Simulation summary

| formula | symmetry | case | functional | remark | result | lab value |
|---|---|---|---|---|---|---|
| Mg3ZrCu4 | Im-3m | - | r2SCAN meta-GGA | - | DOS within ~0.2 eV of E_F 0.750 states/eV per atom | - |
| Sr2Pd3In | R-3m | - | MS-B86bl | - | DOS within ~0.2 eV of E_F 0.429 states/eV per atom | - |
| silver(III) fluoride | #182 | at the lattice parameters of CuF₃ | DFT (PBEsol) | - | frequency of the lowest Γ-point optical mode (negative values denote imaginary frequencies) 84.66 cm⁻¹ | - |
| B3 beryllium selenide | - | - | CAM-B3LYP | - | calculated band gap E_g 6.46 eV | band gap 4.0 eV |
| La2AgGa3 | P3m1 | - | r2SCAN meta-GGA | doubtful | c-axis unscreened plasma energy 1.232 eV; out-of-plane (c-axis) ρλ product 117.7 10⁻¹⁶ Ω m² | - |
| SnGeSeTe | #160 | under 0.5 GPa pressure | r²SCAN+SOC | - | volume 27.6 Å3/atom | - |
| SrHfV₂O₈ | #12 | - | HSE06+BSE | - | binding energy E_bind of the lowest momentum-direct exciton 1.365 eV; photon energy of the first optically allowed exciton resonance 3.449 eV; BSE refractive index at 589 nm 2.034 | - |
| Pt₂Cu₂AsPS₄ | #8 | under 8 GPa pressure | HISS+SOC | - | calculated band gap E_g 1.14 eV | - |
| BiNO₂F₆ | #65 | - | HSE06+D3 | doubtful: two programs disagree under rVV10 | lattice parameter a 6.972 Å | - |
| NbIr3 | Pm-3m | +0.75% biaxial strain in the (001) plane | DFT (PBEsol) | - | volume 14.7 Å3/atom | unstrained NbIr3 (Pm-3m): volume 14.75 Å³/atom (diffraction) |
| rock-salt barium monotelluride | - | +0.75% equibiaxial strain in (001) | DFT-LDA | - | volume 40.8 Å3/atom | unstrained BaTe (Fm-3m): volume 42.62 Å³/atom (diffraction) |
| Li2SnBr6 | R-3 | at 4 GPa | HSE06+D3 | without LO-TO splitting | ω_max(Γ) 318 cm⁻¹ | - |
| cristobalite-type PNO | #24 | uniaxial strain ∥ [100]: -0.8% | PBEsol+D3(BJ) | - | strain energy E_s 0.239 meV atom⁻¹; uniaxial stress (tension positive) -0.704 GPa | - |
| TiCu4Al3 | I4/mmm | - | r2SCAN meta-GGA | - | volume 13.2 Å3/atom | - |
| TaTi₂SiC₄ | #156 | uniaxial strain ∥ [0001]: -0.8% | DFT (PBEsol) | - | DOS within ~0.2 eV of E_F 0.281 states/eV per atom; strain energy E_s 0.456 meV atom⁻¹; uniaxial stress (tension positive) -1.543 GPa | - |
| MoRh | Cmmm | - | r2SCAN meta-GGA | - | volume 14.5 Å3/atom | - |
| Sc₂GeTe | #194 | uniaxial strain ∥ [112̄0]: +2.4% | r2SCAN meta-GGA | - | lattice parameter a 4.027 Å; lattice parameter c 13.29 Å; mass density 5.088 g/cm3; mean nearest-neighbor separation 2.794 Å; minimum first-shell distance around Sc 2.727 Å; largest Sc–ligand distance in the first coordination shell 3.019 Å | - |
| WC-type ruthenium monoboride | - | - | r²SCAN+SOC | - | DOS within ~0.2 eV of E_F 0.263 states/eV per atom | - |
| FeAgNi | I4mm | on the lattice of FeRhNi | MN15-L | - | DOS within ~0.2 eV of E_F 0.756 states/eV per atom; average v_F 3.784 10⁵ m/s; spin polarization around the Fermi energy -65.85 %; highest spin magnetic moment among all atomic sites 3.083 μB | - |
| YNiInSi₂ | #119 | - | optB86b-vdW | - | volume 17.6 Å3/atom | - |
| hexagonal perovskite Ba₅Ta₄O₁₅ | - | uniaxial strain ∥ [11̄00]: +1.6% | PET-OMat-S (machine-learned potential) | - | strain energy E_s 2.016 meV atom⁻¹; uniaxial stress (tension positive) 2.644 GPa | - |
| hafnium titanate | #109 | - | DFT (PBEsol) | - | frequency of the lowest Γ-point optical mode (negative values denote imaginary frequencies) 63.89 cm⁻¹ | - |
| Ru₃ZnAl₄ | #47 | - | PET-MAD-S 1.6 (machine-learned potential) | - | volume 13.5 Å3/atom | - |
| Mg₃ZnSn₂O₈ | #166 | - | DFT (PBEsol) | - | volume 11.4 Å3/atom | - |
| Ag2InAlS2Se2 | C2 | - | PBEsol+D3(BJ) | - | calculated lowest direct bandgap 0.780 eV | - |
| Cd4ZnS5 | I-4m2 | - | SevenNet-0 (machine-learned potential) | without LO-TO splitting | ω_max(Γ) 278 cm⁻¹ | - |
| ScLu2AlO6 | C2/m | - | r²SCAN+D3(BJ)-ATM | - | E_f -3.68 eV atom⁻¹ | - |
| Li3Cl2At | Imm2 | - | HSE06 hybrid DFT | - | calculated band gap E_g 4.22 eV | - |
| GaSb₃STe₅ | #160 | under 1 GPa pressure | DFT-LDA | - | DOS within ~0.2 eV of E_F 0.157 states/eV per atom | - |
| CuPtB₂ | #119 | under 4.5 GPa pressure | HISS+SOC | - | volume 12.2 Å3/atom | - |
| Pb5SnS5Se | P3m1 | +3.6% biaxial strain in the (0001) plane | HSE06 hybrid DFT | - | calculated lowest direct bandgap 0.742 eV | - |
| In2S | P-3m1 | - | HSEsol+SOC | - | frequency of the lowest Γ-point optical mode (negative values denote imaginary frequencies) 80.39 cm⁻¹ | - |